Simulation summary

Q: What does r²SCAN give for rhombohedral Al5As3P2 (R3m)?
A: The computed smallest direct gap is 2.728 eV.

Q: What does r²SCAN give for ZrNiCuAl (F-43m) (+1.5% biaxial strain in the (001) plane, other dimensions held)?
A: The lowest optical phonon at the zone centre (negative if imaginary) is 108.2 cm⁻¹.

Task: estimate the PET-OMat-S (machine-learned potential) result for triclinic MgGa2Se2Te2 (P1).
Answer: bulk modulus 28 GPa

Task: estimate the r2SCAN+D3(BJ) result for triclinic SOF2 (P1) (remark: without LO-TO splitting).
Answer: top optical phonon 1263 cm⁻¹

Q: What does BEEF-vdW give for trigonal TiV2CN2 (P3m1)?
A: The spin polarisation near the Fermi level is 5.77 % and the largest spin moment on one atom is 0.469 μB.

Task: estimate the HSE result for cubic HgNi (Pm-3m) (-0.75% biaxial strain in the (001) plane) (remark: without LO-TO splitting).
Answer: top optical phonon 181 cm⁻¹

Task: estimate the r2SCAN+SOC result for trigonal BaLa3Al8 (P3m1).
Answer: density of states within about 0.4 eV of the Fermi level 0.574 states/eV per atom

Task: estimate the r²SCAN result for MgS (F-43m) (remark: without LO-TO splitting).
Answer: top optical phonon 339 cm⁻¹
When MgS (Fm-3m) is measured, the highest zone-centre phonon is 240 cm⁻¹ (infrared spectroscopy).

Q: What does r2SCAN+D3(BJ) give for monoclinic ZrTe3 (P21/m)?
A: The volume is 29.3 Å³ per atom.
When it is measured, the volume is 28.95 Å³/atom (293 K, diffraction).

Q: What does HISS give for rhombohedral Ti6WO12 (R-3)?
A: The net moment is 0.32 μB per atom.

Task: estimate the MACE-MPA-0 (machine-learned potential) result for Ag2P2O7 (C2/m) (remark: doubtful: the result may have an error that comes from the set-up or the analysis; without LO-TO splitting).
Answer: top optical phonon 987 cm⁻¹

Q: What does DFT-LDA give for monoclinic PdSe2 (P21/c) (+2% biaxial strain in the (001) plane, other dimensions held)?
A: The energy relative to the unstrained cell is 15.39 meV/atom and the mean in-plane stress, positive in tension is 2.611 GPa.

Task: estimate the GGA-PBEsol result for tetragonal Pt2ZnCu5 (I4/mmm).
Answer: bulk modulus 194 GPa

Task: estimate the GGA-PBEsol result for orthorhombic CsLi2F3 (Immm).
Answer: volume 13.3 Å³ per atom

Task: estimate the r²SCAN result for orthorhombic VWCN (Pmn21).
Answer: density of states within about 0.2 eV of the Fermi level 0.122 states/eV per atom

Task: estimate the PET-MAD-S 1.6 (machine-learned potential) result for tetragonal ZnHg2Te3 (I-4m2) (remark: without LO-TO splitting).
Answer: top optical phonon 172 cm⁻¹